DFT results

crystal & space group & functional & result & experiment \\
\hline
GaAlN$_{2}$ & R3m & DFT-PBEsol & ρ 4.741 g/cm^3; average nearest-neighbor distance ⟨d$_{NN}$⟩ 1.905 Å; a-axis lattice constant 3.138 Å; unit-cell parameter c 15.37 Å; average distance from the N site to its 4 nearest neighbors 1.922 Å & - \\
LuScO$_{3}$ & P3m1 & DFT-PBEsol & ρ 7.570 g/cm^3; average nearest-neighbor distance ⟨d$_{NN}$⟩ 2.146 Å; a-axis lattice constant 3.468 Å; unit-cell parameter c 5.642 Å; average distance from the Lu site to its 7 nearest neighbors 2.287 Å & - \\
PbTaCSn & P3m1 & rev-vdW-DF2 & ρ 10.16 g/cm^3; average nearest-neighbor distance ⟨d$_{NN}$⟩ 2.386 Å; a-axis lattice constant 3.354 Å; unit-cell parameter c 26.13 Å; d$_{avg}$ (Ta site to first-shell neighbours) 2.052 Å & - \\
BiPd & P6$_{3}$/mmc & DFT-r2SCAN & ρ 11.53 g/cm^3; average nearest-neighbor distance ⟨d$_{NN}$⟩ 2.853 Å; a-axis lattice constant 4.265 Å; unit-cell parameter c 5.768 Å; d$_{min}$(Pd–any atom) 2.853 Å & density = 11.88 g/cm³ (sobolevskite, X-ray density), a = 4.23, c = 5.69 Å (diffraction) \\
Hf$_{3}$TaN$_{4}$ & R$\bar{3}$m & DFT-PBE & ρ 14.00 g/cm^3; average nearest-neighbor distance ⟨d$_{NN}$⟩ 2.250 Å; a-axis lattice constant 3.194 Å; unit-cell parameter c 31.12 Å; average distance from the Ta site to its 6 nearest neighbors 2.233 Å & - \\
ScGa$_{2}$Al$_{3}$N$_{6}$ & Cm & DFT-PBEsol & ρ 4.274 g/cm^3; average nearest-neighbor distance ⟨d$_{NN}$⟩ 1.915 Å; a-axis lattice constant 5.565 Å; cell length b 9.623 Å; unit-cell parameter c 5.069 Å; β angle of the conventional unit cell 90.07 degrees & - \\
KBiTi$_{2}$O$_{6}$ & I$\bar{4}$2m & DFT-r2SCAN & ρ 6.216 g/cm^3; average nearest-neighbor distance ⟨d$_{NN}$⟩ 2.080 Å; a-axis lattice constant 5.455 Å; unit-cell parameter c 7.896 Å; average distance from the Ti site to its 6 nearest neighbors 1.968 Å & K0.5Bi0.5TiO3 (alloy, tetragonal, P4mm): density = 5.77 g/cm³ (ceramic, 298 K, X-ray density, powder XRD Rietveld) \\
K$_{2}$TaNbO$_{6}$ & Fm$\bar{3}$m & DFT-PBE & ρ 5.726 g/cm^3; average nearest-neighbor distance ⟨d$_{NN}$⟩ 2.176 Å; a-axis lattice constant 8.040 Å; average distance from the K site to its 3 nearest neighbors 2.843 Å & - \\